{"compound": "MoN", "space_group": "P63/mmc", "system": "+2.4% biaxial strain in the (10-10) plane, other dimensions held", "experiment": "unstrained MoN (hexagonal, ordered, P63mc): band gap 0 eV (a metal, no gap)", "method": "HSE06", "computed band gap E_g [eV]": 0.00}
{"compound": "FrCdICl2", "space_group": "P4/mmm", "method": "r2SCAN", "volume [Å³ per atom]": 34.1}
{"compound": "rhombohedral LiNbO3", "space_group": "R3c", "experiment": "thermal conductivity 4.18 W/(m K), thermal conductivity 4.5 W/(m K) (single crystal, in the basal plane, 300 K), thermal conductivity 4.4 W/(m K) (single crystal, along c, 300 K)", "method": "r2SCAN", "directionally averaged lattice thermal conductivity κ_L at 300 K [W m⁻¹ K⁻¹]": 4.737, "basal-plane (⊥ c) lattice thermal conductivity at T = 300 K [W m⁻¹ K⁻¹]": 4.259, "κ_L,c(300 K) [W m⁻¹ K⁻¹]": 5.695, "average κ_L at 300 K (isotopically pure) [W m⁻¹ K⁻¹]": 4.747}
{"compound": "La2IrRh", "space_group": "Fm-3m", "method": "PET-OMat-S (machine-learned potential)", "longitudinal sound speed in the polycrystalline material [km/s]": 3.211, "speed of sound (shear waves, polycrystal) [km/s]": 1.078, "elastic Debye temperature θ_D [K]": 128.0}
{"compound": "Mg2YPd2", "space_group": "I4/mmm", "method": "PET-OMat-S (machine-learned potential)", "volume [Å³ per atom]": 20.5}
{"compound": "Ag2FePbS4", "space_group": "Fmm2", "method": "vdW-DF-C09", "net spin moment [μ_B/atom]": 0.00}
{"compound": "Rb2Mg2AsBi", "space_group": "P4mm", "method": "LDA", "orientationally averaged effective hole mass (harmonic average) [mₑ]": 0.439}
{"compound": "LaCo2Ge2", "space_group": "I4/mmm", "method": "MACE-MPA-0 (machine-learned potential)", "lowest zone-centre optic mode frequency (negative when imaginary) [1/cm]": 94.42}
{"compound": "TaPt2SSe5", "space_group": "P3m1", "system": "+1.6% biaxial strain in the (0001) plane, other dimensions held", "method": "rVV10", "lowest zone-centre optic mode frequency (negative when imaginary) [1/cm]": 18.71}
{"compound": "KH", "space_group": "P63/mmc", "experiment": "KH (Fm-3m): volume 23.15 Å³/atom (diffraction)", "method": "r2SCAN", "volume [Å³ per atom]": 22.4}
{"compound": "BaPdAlIn", "space_group": "R3m", "method": "HSE06", "computed band gap E_g [eV]": 0.00}
{"compound": "Ag2AuCoO4", "space_group": "Pm", "method": "PBEsol+U", "maximum local spin moment [μB]": 1.747}
{"compound": "InAlAsSb", "space_group": "P2221", "method": "LC-ωPBE+SOC", "computed smallest direct gap [eV]": 4.912}
{"compound": "Pb2CGe", "space_group": "P-4m2", "method": "LDA", "volume [Å³ per atom]": 22.7}
{"compound": "Al2AsSb", "space_group": "P-4m2", "method": "PET-MAD-S 1.6 (machine-learned potential)", "formation energy per atom [eV per atom]": -0.40}
{"compound": "Ag4Zn2Al", "space_group": "Cmmm", "method": "HSE06", "remark": "doubtful", "DOS near E_F (about ±0.2 eV) [states/eV per atom]": 0.247}